First-principles data

Crystal, Space group, Case, Functional, Remark, Result, experimental value
hexagonal HfTaN₂, P6̄m2, "neutral tantalum vacancy, 36-site supercell, all Δμ = 0 relative to the elemental phases", PET-OMAD-S (machine-learned potential), -, defect formation energy 2.26 eV, -
NiCuAl, I4mm, "(110) surface, 10.3 Å film", LDA, doubtful: it includes the strain energy of another functional's geometry, surface energy 1.99 J/m², -
monoclinic Hf₃ZrCN₃, Cm, -, PBE, -, volume 12.1 Å³ per atom, -
Cu2InAlO4, P-3m1, -, MACE-MPA-0 (machine-learned potential), -, lowest optical phonon at the zone centre (negative if imaginary) 48.42 cm⁻¹, -
trigonal Hf₂TiNb₃N₆, P3m1, "neutral nitrogen vacancy (site 3 of 6), 48 atoms/cell", r²SCAN, -, density of states within about 0.4 eV of the Fermi level 0.348 states/eV per atom, -
(112̄0)-oriented hexagonal CrNi₃ surface, P6̄m2, 3.7 Å thick layer, SevenNet-l3i5 (machine-learned potential), -, surface energy 2.44 J/m², -
cubic ScAl₃N₄, Pm3̄m, -, PET-OMAD-S (machine-learned potential), -, highest zone-centre vibration of the computed cell 715.0 cm⁻¹; energy of mixing from ScN and AlN in the Fm-3m structure 158.0 meV/atom, -
WMoO6, P4mm, "Nb substituting for W, 1 in 4", PBEsol, -, substitution energy 0.00 eV, -
HfN, P63/mmc, -, PBE, doubtful, mean Fermi velocity 6.523 10⁵ m/s, -
orthorhombic K₂PdBr₃Cl, Amm2, -, rSCAN, doubtful: it includes the strain energy of another functional's geometry, energy of mixing from K2PdBr4 and K2PdCl4 in the P4/mmm structure 0.864 meV/atom, -
(112̄0)-oriented trigonal GaAl₂As₃ surface, P3m1, 6.0 Å thick layer, PBE0@PBE, -, ionization potential 6.05 eV, -
(010)-oriented monoclinic ScCu₂InO₄ surface, C2/m, 8.1 Å thick layer, PBEsol, -, electron affinity 3.48 eV, -
NaGaGe₂O₆ clinopyroxene, -, -, PBEsol, -, volume 11.5 Å³ per atom, "volume = 11.46 Å³/atom (293 K, diffraction)"
tolbachite (CuCl2), C2/m, "sheet, 3 layers", PBE+D3(BJ), -, electron affinity 6.49 eV, -
Ga3Al2P5, R3m, "(11-20) surface, 7.8 Å film", PBE, -, mean distance to the nearest neighbour 2.353 Å; distance between the film's outermost nuclei 6.285 Å; shortest distance between two atoms 2.335 Å, -
Co3Sn2S2, R-3m, "Sb substituting for Sn (8-fold site), 12.5% Sb", r²SCAN, -, net spin moment of the cell 11 μB; largest spin moment on one atom 1.246 μB, -